BePO3F (space group P3m1) by DFT (r2SCAN) => magnetic moment 0.00 μB/atom
vacancy-ordered double perovskite Br6Rb2Sn (space group Fm-3m, No. 225) by r2SCAN+rVV10 => calculated electronic band gap 1.53 eV
MoO7RuSr3 (space group I4mm, No. 107) by DFT (r2SCAN) (remark: the magnetic order is undecided) => magnetic moment 0.21 μB/atom
CuRb2S4Ta (space group Fddd, No. 70) by hybrid DFT (HSE06) => calculated minimum direct energy gap 3.58 eV, density 3.84 g cm⁻³, energy above the convex hull of competing phases -11 meV/atom
BaLi3Na (space group Cm, No. 8) by DFT (r2SCAN) => E_form 0.03 eV/atom
Li3O5Ti2 (space group C2/m, No. 12) by DFT (r2SCAN) => E_form -2.87 eV/atom
HoLuS3 (space group R3) by DFT (r2SCAN) => mean atomic volume 25.3 Å3/atom
Be2La2O5 (space group C2/c, No. 15) by hybrid DFT (HSE06) => calculated minimum direct energy gap 5.70 eV
HLiRh (space group P4/mmm, No. 123) by DFT (r2SCAN) => mean atomic volume 9.8 Å3/atom
BrTe2 (space group P-1, No. 2) by hybrid DFT (HSE06) => calculated electronic band gap 0.74 eV; vs expt.: BrTe2 (phase not stated): optical gap = 0.6 eV (powder, diffuse reflectance)
Cl3OSb (space group P-1, No. 2) by r2SCAN+D4 => calculated electronic band gap 2.37 eV
Ge3Pt5Sr4 (space group R3, No. 146) by DFT (r2SCAN) => mean atomic volume 24.7 Å3/atom
Tc2Zr (space group Fd-3m, No. 227) by DFT (r2SCAN) => calculated electronic band gap 0.00 eV; vs expt.: Tc2Zr (C14, P63/mmc): band gap = 0 eV (a metal, no gap)
AgTlPo (space group Pnma) by r2SCAN+rVV10 => mean atomic volume 29.3 Å3/atom
BiCu3Ir4O12 (space group Im-3) by DFT (r2SCAN) (remark: the magnetic order is undecided) => magnetic moment 0.29 μB/atom
ordered Cs0.4K0.6ZnAs (space group Amm2, No. 38) by r2SCAN+rVV10 => density 4.32 g cm⁻³, energy above the convex hull of competing phases 25 meV/atom, atomization energy per atom 2.43 eV/atom
AuPd8 (space group I4/mmm, No. 139) by DFT (r2SCAN) => magnetic moment 0.27 μB/atom
I7Nb3Te (space group P63mc, No. 186) by r2SCAN+rVV10 => density 6.06 g cm⁻³, energy above the convex hull of competing phases -39 meV/atom, atomization energy per atom 3.68 eV/atom
NaNbSe2 (space group P63/mmc, No. 194) by DFT (PBE) => E_form -1.01 eV/atom
O3Te (space group P6322, No. 182) by DFT (r2SCAN) => mean atomic volume 11.0 Å3/atom; vs expt.: O3Te (R-3c): volume = 11.27 Å³/atom (diffraction)
BrNO2 (space group Pnma, No. 62) by r2SCAN+rVV10 => E_form -0.10 eV/atom
Mg3TiH8 (space group Pm-3m) by hybrid DFT (HSE06) => calculated electronic band gap 0.14 eV
BaCrO6Si2 (space group P4/mmm, No. 123), element: Cr by PBEsol+U+V (U and V by linear response) => Eg (PBEsol+U+V) 3.85 eV
CuFeMn2Pd6 (space group I-4m2, No. 119) by DFT (r2SCAN) => mean atomic volume 14.3 Å3/atom
CsSbTe4Tl2 (space group I-42m, No. 121) by r2SCAN+rVV10 => mean atomic volume 38.3 Å3/atom
K4P2Zn (space group R-3m, No. 166) by r2SCAN+rVV10 => magnetic moment 0.00 μB/atom
Lu4MgNi2Y2 (space group Immm, No. 71) by DFT (r2SCAN) => E_form -0.21 eV/atom
HfSb4Zr4 (space group Cmcm, No. 63) by PBEsol, harmonic => lowest non-acoustic phonon frequency at Γ using the PBEsol functional (negative values denote imaginary modes) 57 1/cm, PBEsol maximum zone-center phonon frequency without the nonanalytic term 258 1/cm, lowest cell-doubling zone-boundary phonon frequency from PBEsol (imaginary frequencies given as negative) 44 1/cm, GGA-PBEsol frequency of the leading phonon instability (negative, 0 if absent) 0 1/cm, upper edge of the PBEsol phonon spectrum 258 1/cm, ⟨ωph⟩ from PBEsol 139 1/cm
CuLiNb2Se4 (space group Pnnm, No. 58) by r2SCAN+rVV10 => magnetic moment 0.00 μB/atom
AsNaSeTe (space group Cc, No. 9) by DFT (r2SCAN) => mean atomic volume 29.3 Å3/atom
GeB2O5 (space group C2221) by DFT (PBE) => density 2.39 g cm⁻³, energy above the convex hull of competing phases -11 meV/atom, atomization energy per atom 6.07 eV/atom
Cs2SeCl6 (space group Fm-3m) by DD-RSH-CAM with spin-orbit coupling => calculated electronic band gap 4.43 eV